{"formula": "face-centered cubic scandium", "xc": "DFT (LDA)", "Voigt-Reuss-Hill Poisson ratio ν_VRH": 0.297, "polycrystalline longitudinal elastic wave velocity vl [km s⁻¹]": 5.362, "aggregate shear-wave velocity VS [km s⁻¹]": 2.883, "θD from elastic constants [K]": 340.2, "experiment": "Sc (P63/mmc): longitudinal speed of sound 5.57 km/s (polycrystal, transducer transit time), transverse speed of sound 3.07 km/s (polycrystal, transducer transit time), Debye temperature 360 K (calorimetric, low-temperature limit); Sc (hcp, α, P63/mmc): Poisson's ratio 0.279 (298 K)"}
{"formula": "zinc-blende aluminum arsenide", "sg": "F4̄3m", "case": "Al(As) (q = 0), 54 atoms/cell", "xc": "PBE0", "theoretical gap between the highest occupied and lowest unoccupied levels [eV]": 0.902, "maximum local spin moment [Bohr magnetons]": 0.170}
{"formula": "rhombohedral ordered AlP₀.₅As₀.₅", "sg": "R3m", "case": "Al(As) (q = 0), in-plane biaxial strain of +1.2%, (0001) orientation (pseudocubic {111}), 28-atom simulation cell, elemental phases as reference", "xc": "r2SCAN+rVV10", "remark": "doubtful: it includes the strain energy of another functional's geometry", "formation energy E_f [eV]": 4.32}
{"formula": "trigonal ordered Ge₀.₈₇₅Sn₀.₁₂₅", "sg": "P3m1", "case": "V(Ge) (q = 0) (site 7 of 7), Ge-rich limit, 32-atom supercell", "xc": "DFT-PBE", "remark": "doubtful: it includes the strain energy of another functional's geometry", "formation energy E_f [eV]": 1.56}
{"formula": "tetragonal ordered AlP₀.₂₅As₀.₅Sb₀.₂₅", "sg": "P4̄2m", "xc": "PET-OMat-S (machine-learned potential)", "θD from elastic constants [K]": 368.7}
{"formula": "orthorhombic copper gallium sulfide (100) surface", "sg": "Pmn2₁", "case": "film thickness 7.5 Å", "xc": "PBE+D3", "remark": "doubtful: it includes the strain energy of another functional's geometry", "specific surface energy [J/m2]": 0.56}
{"formula": "orthorhombic ordered Ta₀.₅Nb₀.₅As₀.₅P₀.₅ (010) surface", "sg": "Imm2", "case": "film thickness 3.4 Å", "xc": "PW91", "CBM depth below vacuum [eV]": 4.90}
{"formula": "C54 titanium disilicide (001) surface", "case": "film thickness 10.6 Å", "xc": "DFT (LDA)", "mean nearest-neighbor separation [Å]": 2.495, "distance between the top and bottom atomic planes of the slab [Å]": 8.459, "closest atom–atom distance [Å]": 2.474}
{"formula": "InGaPAs", "sg": "R3m", "case": "(11-20) surface, 10.3 Å film", "xc": "SCAN", "remark": "doubtful: it includes the strain energy of another functional's geometry", "specific surface energy [J/m2]": 0.63}
{"formula": "trigonal ordered Sn₀.₃₇₅Si₀.₁₂₅Ge₀.₅", "sg": "P3m1", "xc": "HSEsol", "remark": "doubtful: the step to a band edge, which was taken from another method's bands, may not hold here", "theoretical gap between the highest occupied and lowest unoccupied levels [eV]": 0.000}
{"formula": "BaSrZr2O6", "sg": "P4/mmm", "xc": "DFT (LDA)", "theoretical electronic band gap [eV]": 3.09}
{"formula": "K₂PtC₂", "case": "(112̄0) slab, ca. 10 Å thick, in the ordered crystal's own setting, outermost K sites occupied by Rb", "xc": "DFT-PBEsol", "mean nearest-neighbor separation [Å]": 2.045, "separation of the outermost nuclei along the surface normal [Å]": 8.024, "substituent–host nearest-neighbor distance in the film [Å]": 2.834}
{"formula": "rhombohedral Hf₃S₅Se", "sg": "R3", "case": "2D sheet, 1L", "xc": "r2SCAN+D3(BJ)", "direction-averaged hole mass mh (harmonic mean) [m_0]": 0.261}
{"formula": "tetragonal Al₂GaAs₃ (100) surface", "sg": "I4̄m2", "case": "film thickness 10.0 Å", "xc": "DFT-HSE06", "theoretical electronic band gap [eV]": 1.38}
{"formula": "Janus SnSSe", "sg": "P3m1", "case": "2D sheet, 2-layer slab", "xc": "rev-vdW-DF2", "remark": "doubtful", "CBM depth below vacuum [eV]": 5.81}
{"formula": "tetragonal TeSe (001) surface", "sg": "P4/mmm", "case": "film thickness 9.4 Å", "xc": "DFT-PBE", "density of states within about 0.2 eV of the Fermi energy [states/eV per atom]": 0.541}
{"formula": "trigonal ZrSnS₃Se", "sg": "P3m1", "case": "V(S) (q = 0) (site 1 of 3), vs. pure elements, 24 atoms/cell", "xc": "PBE+D3(BJ)", "formation energy E_f [eV]": 1.85}
{"formula": "ordered Hf₀.₅Ti₀.₅Si₀.₅Ge₀.₅Te₄", "case": "2D sheet", "xc": "PET-MAD-S 1.6+D3(BJ) (machine-learned potential)", "formation energy per atom [eV/atom]": -0.39}
{"formula": "orthorhombic ordered AgInTe₀.₅Se₁.₅", "sg": "Fmm2", "xc": "DFT-PBEsol", "ρ_calc [g/cm3]": 5.878, "mean nearest-neighbor separation [Å]": 2.622, "a [Å]": 8.488, "length of lattice vector b [Å]": 8.652, "lattice constant c [Å]": 12.46, "mean interatomic distance between tellurium and its 4 nearest neighbouring atoms [Å]": 2.762}
{"formula": "orthorhombic SnPb₃Ge₂Si₂", "sg": "Fmm2", "xc": "DFT (LDA)", "ρ_calc [g/cm3]": 6.816, "mean nearest-neighbor separation [Å]": 2.533, "a [Å]": 7.785, "length of lattice vector b [Å]": 8.873, "lattice constant c [Å]": 13.29, "mean interatomic distance between tin and its 4 nearest neighbouring atoms [Å]": 2.771}
{"formula": "orthorhombic sodium selenate", "sg": "Fddd", "case": "Naᵢ (q = 0), vs. pure elements, 28 atoms/cell", "xc": "SCAN", "remark": "doubtful: it includes the strain energy of another functional's geometry", "formation energy E_f [eV]": -0.11}
{"formula": "rhombohedral SbAs₃", "sg": "R3m", "xc": "PW91", "formation energy per atom [eV/atom]": 0.01}
{"formula": "rhombohedral Ga₃P₃H₂", "sg": "R3m", "case": "2D sheet, 2-layer slab", "xc": "PBE+D3(BJ)", "theoretical electronic band gap [eV]": 0.54}
{"formula": "orthorhombic AgCuAl (010) surface", "sg": "Imm2", "case": "film thickness 7.9 Å", "xc": "DFT-r2SCAN", "theoretical electronic band gap [eV]": 0.00}